As measured, the (110) surface of NiAl (Pm-3m) has a work function of 4.8 eV (single crystal, (110) face). We ran PBEsol on the (110) surface of B2 NiAl in Pm-3m (10.1 Å film) and found that its work function is 4.9 eV.
We ran HSE06@PBE on Te2GeO6 in P21/c and found that its computed band gap is 5.1 eV.
When MgSiO3 (orthorhombic distorted perovskite, Pnma) is measured, the bulk modulus is 251 GPa (single crystal, 300 K, single-crystal XRD in DAC). We ran PBE on MgSiO3 in C2/m and found that its bulk modulus is 116 GPa.
We ran rev-vdW-DF2 on WMo2(010) in Fmmm, no. 69 (d_slab = 4.4 Å) and found that its work function is 4.7 eV.
In experiments on NaF (Fm-3m), the longitudinal speed of sound is 5.67 km/s (298 K), the transverse speed of sound is 3.33 km/s (isotropic speed) and the Debye temperature is 491 K. When rock-salt NaF in Fm-3m, no. 225 is calculated with PBE, the longitudinal speed of sound in a polycrystal is 5.614 km/s, the transverse speed of sound in a polycrystal is 3.304 km/s and the elastic Debye temperature is 464.4 K.
When Bi4Sb2Te9 in C2/m is calculated with PET-MAD-S 1.6+D3(BJ) (machine-learned potential), the bulk modulus is 28 GPa.
When a neutral Al vacancy in MgInAlO4 in R3m (28-atom cell, from the pure elements) is calculated with r²SCAN, the defect formation energy is 12.4 eV.
When Si_B (site 1 of 3) in Al2B3N5 in R3m, no. 160 (substituted fraction x = 1/12) is calculated with MACE-MPA-0 (machine-learned potential), the substitution energy is 0.3 eV.
We ran PBEsol on GaAl2P2As in Imm2, no. 44 (remark: doubtful: it includes the strain energy of another functional's geometry) and found that its energy of formation is -0.5 eV/atom.
In the lab, Sn (phase not stated) shows a mean surface energy of 0.68 J/m² (at melting point). We ran PBEsol on bct Sn(110) in I4/mmm, no. 139 (d_slab = 5.0 Å) (remark: doubtful: it includes the strain energy of another functional's geometry) and found that its surface energy is 0.4 J/m2.
We ran SCAN on Sb_S (site 4 of 4) in NbW2MoS8 in P-6m2, no. 187 (dopant: Sb, 12.5%) (remark: doubtful) and found that its density of states within about 0.4 eV of the Fermi level is 0.108 states/eV per atom.
We ran PBEsol on Sr2N(11-20) in R-3m, no. 166 (d_slab = 5.7 Å) and found that its surface energy is 0.7 J/m2.
When the (11-20) surface of Al3AsSb2 in P3m1 (4.2 Å film) is calculated with PBE, the ionization energy is 5.1 eV.
When the (10-10) surface of ZrN in P63/mmc (11.0 Å film) is calculated with PBEsol, the density of states within about 0.2 eV of the Fermi level is 0.385 states/eV per atom.
When a 2D slab of HfZrS3Se in Pm, no. 6 (number of layers: 2) is calculated with PBE0@PBE, the electron affinity is 4.5 eV.
We ran PBEsol on a (110) film of CrCo (about 9 Å thick ({100} on the underlying cubic axes), with Nb for the outermost Cr) and found that its net moment is 0.1 μB/atom.